r2SCAN meta-GGA run on SnCdSeTe (space group R3m), (11-20) surface, 4.3 Å film finished: CBM depth below vacuum = 3.51 eV
r2SCAN meta-GGA run on InGa3AlP5 (11-20) surface (space group R3m), 7.8 Å film finished: CBM depth below vacuum = 4.05 eV
DFT (PBE) run on SiO2 (1 1 0) surface (space group C222_1), 4.4 Å film finished: CBM depth below vacuum = 2.94 eV [experiment: SiO2 (amorphous): electron affinity 0.9 eV (300 K, approximate)]
PBE0@PBE run on zinc-blende ZnO (1 1 0) surface, 6.5 Å film finished: CBM depth below vacuum = 4.21 eV [experiment: ZnO (P63mc): electron affinity 4.17 eV (conduction band minimum relative to vacuum)]
DFT (PBE) run on ScN, (001)-oriented slab, about 11 Å thick, with Al for the outermost Sc finished: CBM depth below vacuum = 5.02 eV
PBE+D3(BJ) run on ordered Ga0.4Al0.6As (1 0 0) surface (space group I-4m2), 8.1 Å film finished: CBM depth below vacuum = 3.95 eV
DFT (PBE) run on Mg2SnSiN4 (1 0 0) surface (space group I-4), 9.5 Å film finished: CBM depth below vacuum = 5.30 eV
DFT (PBE) run on Sc2AlN3 (1 1 0) surface (space group I4/mmm), 4.4 Å film finished: CBM depth below vacuum = 2.43 eV
HSE03 run on tetragonal ZrO2 (1 0 0) surface, 7.2 Å film (remark: doubtful: the cells may differ in a second way, such as a distortion that only some of them made, so their differences needn't come from the stated change) finished: CBM depth below vacuum = 2.05 eV [experiment: ZrO2 (phase not stated): electron affinity 2.07 eV]
HSE06@PBE run on H4MgCdO4 (space group C2/m), sheet, 1 layer finished: CBM depth below vacuum = 1.34 eV
DFT-LDA run on TiBrCl (space group P4/nmm), (100) surface, 6.9 Å film finished: CBM depth below vacuum = 3.73 eV
r2SCAN meta-GGA run on diamond-cubic Ge (0 0 1) surface, 8.5 Å film, hydrogen-capped finished: CBM depth below vacuum = 3.33 eV
r2SCAN meta-GGA run on TiVO4 (1 0 0) surface (space group Pmn2_1), 5.8 Å film finished: CBM depth below vacuum = 4.74 eV
DFT-LDA run on HfSSe (space group P3m1), two-dimensional (2D) nanosheet, 3 layers (remark: doubtful) finished: CBM depth below vacuum = 5.33 eV
PW91 run on alpha-V2O5 (0 1 0) surface (space group Pmmn), 17.5 Å film finished: CBM depth below vacuum = 5.40 eV [experiment: V2O5 (Pmmn): electron affinity 6.46 eV]
r2SCAN meta-GGA run on InGaSe2 (space group R3m), sheet, 2 layers (remark: doubtful) finished: CBM depth below vacuum = 4.68 eV
vdW-DF-C09 run on LaYO3 (space group C2/m), (001) surface, 11.4 Å film finished: CBM depth below vacuum = 1.17 eV
r2SCAN meta-GGA run on WSSe, neutral Se vacancy in a sheet, 36-atom cell (remark: doubtful) finished: CBM depth below vacuum = 3.98 eV
DFT (PBEsol) run on ordered Ge0.75Si0.25 (11-20) surface (space group R3m), 10.0 Å film, hydrogen-capped finished: CBM depth below vacuum = 3.45 eV
DFT (PBEsol) run on zinc-blende AlSb (1 1 0) surface, 4.4 Å film finished: CBM depth below vacuum = 3.81 eV [experiment: electron affinity 3.6 eV (single crystal, (110) face, 300 K)]
DFT-LDA run on Mo3SeS5 (space group Cm), two-dimensional (2D) nanosheet, 2 layers (remark: doubtful) finished: CBM depth below vacuum = 4.00 eV
PBE+D3(BJ) run on ZrPtSe2Te2 (space group Pm), sheet, 1 layer (remark: doubtful) finished: CBM depth below vacuum = 4.61 eV
vdW-DF-cx run on Si3Ge2C3 (1 1 0) surface (space group Fmm2), 4.7 Å film finished: CBM depth below vacuum = 4.33 eV
DFT (PBE) run on BiSb3S6, two-dimensional (2D) nanosheet (remark: doubtful) finished: CBM depth below vacuum = 4.43 eV
DFT-LDA run on In4TeSeS2 (space group Cm), sheet, 3 layers (remark: doubtful) finished: CBM depth below vacuum = 4.59 eV
DFT (PBEsol) run on BaPbSn2F8, two-dimensional (2D) nanosheet finished: CBM depth below vacuum = 1.63 eV
DFT (PBE) run on CuGaPCl (11-20) surface (space group R3m), 3.9 Å film finished: CBM depth below vacuum = 3.42 eV
DFT (PBEsol) run on cristobalite-type BAsO4 (1 0 0) surface, 9.0 Å film finished: CBM depth below vacuum = 5.35 eV
HSE06 hybrid DFT run on ordered Zr0.5Ti0.5O2, (100)-oriented slab, about 10 Å thick, with Se for the outermost O finished: CBM depth below vacuum = 4.24 eV
PBE+D3(BJ) run on cubic BAs (space group F-43m), (110) surface, 11.8 Å film finished: CBM depth below vacuum = 4.86 eV
DFT-LDA run on monoclinic InSe (space group C2/m), sheet, 2 layers finished: CBM depth below vacuum = 4.22 eV [experiment: InSe (layered, R3m): electron affinity 4.45 eV (few layers)]
RPBE run on SnGeN2 (space group Ima2), (010) surface, 3.9 Å film finished: CBM depth below vacuum = 3.69 eV